Within r2SCAN+rVV10, Cs2AgGeBr4Cl2 (P4/mmm) is found to have an atomic volume of 30.1 Å³/atom. Within r2SCAN meta-GGA, AgSbSe2 (#166) is found to have a magnetic moment of 0.00 μB/atom. Within r2SCAN meta-GGA, Ti2Ga (#140) is found to have a formation energy from the elements of -0.37 eV per atom. As measured, Ti2Ga (P63/mmc) has a formation enthalpy of -117 kJ/mol (give or take 0.015, by high-temperature direct synthesis calorimetry). Within r2SCAN meta-GGA, Mg2InGa3 (#65) is found to have an atomic volume of 19.6 Å³/atom.